Simulation summary

With DFT (r2SCAN), we obtain for Al4PAs3 [Pmm2] (-0.8% biaxial strain in the (001) plane) an E_strain of 1.159 meV/atom and a mean in-plane stress (negative in compression) of -1.029 GPa.
Calculations on Si [#166] (10 GPa) with PET-MAD-S 1.6 (machine-learned potential) yield an average volume per atom of 14.5 A^3/atom. Experimentally, Si (Fd-3m) at ambient pressure has a volume of 20.02 Å³/atom (298 K, diffraction).
Calculations on tausonite (TiSrO3) ([111] axis strained uniaxially by +0.8%) with DFT (PBE) yield an average volume per atom of 12.3 A^3/atom. Experiment gives unstrained TiSrO3 (Pm-3m) a volume of 11.91 Å³/atom (diffraction).
With DFT (PBE), we obtain for HgAgAsS3 [#9] ((001)-plane biaxial strain: -1%) a longest As–neighbour distance in the first coordination sphere of 2.324 angstrom and an out-of-plane strain ε⊥ for the (001) orientation of 0.920 %.
Calculations on Al4TeSeS2 [#156] (1.5 GPa) with r2SCAN+D3(BJ) yield an a-axis length of 3.708 angstrom, a c-axis lattice parameter of 15.87 angstrom, a density of 3.327 g cm⁻³, an average distance from each atom to its closest neighbor of 2.421 angstrom, a shortest bond length from Te to its first coordination sphere of 2.573 angstrom and a longest Te–neighbour distance in the first coordination sphere of 2.573 angstrom.
With LDA (VWN), we obtain for PtCoFe2 [#160] a total magnetic moment per atom of 1.83 μB per atom.
With MS2, we obtain for MnS [#166] ((0001)-plane biaxial strain: +3.6%) (remark: doubtful) an electron band mass of 0.85 m_0.
With DFT-LDA, we obtain for Ag2InSb [Pmma] a formation enthalpy of 0.07 eV/atom.
With DFT (PBE), we obtain for B1 RbBr an average volume per atom of 43.3 A^3/atom. In the lab, it shows a volume of 40.65 Å³/atom (diffraction).
With DFT (PBEsol), we obtain for Zr2GeSiO8 [#82] an a-axis length of 4.805 angstrom, a c-axis lattice parameter of 10.50 angstrom, a density of 5.631 g cm⁻³ and an average distance from each atom to its closest neighbor of 1.790 angstrom.
Calculations on Cd3SnBr8 [#187] (lattice parameters set to SnGe3Br8 values) with DFT-LDA yield a theoretical smallest direct gap of 1.788 eV.
Calculations on TiZrPb2O6 [#123] with DFT-LDA (remark: doubtful) yield an electron band mass of 0.72 m_0.
Calculations on bixbyite In2O3 ((001)-plane biaxial strain: -3%) with HSE06@PBE yield a theoretical band-gap energy of 2.60 eV. When unstrained In2O3 (Ia-3) is measured, the band gap is 2.93 eV (single crystal, photoelectron spectroscopy).
Calculations on NiCo2V3Si3 [#156] with DFT (r2SCAN) yield a theoretical band-gap energy of 0.00 eV.
Calculations on WTa2CN2 [#6] with AM05 yield a N(E) within ~0.2 eV of EF of 0.150 states/eV per atom.
Calculations on W2Re2SSe7 [Pm] (+3.6% uniaxial strain along [100]) with rVV10 yield an average volume per atom of 21.3 A^3/atom.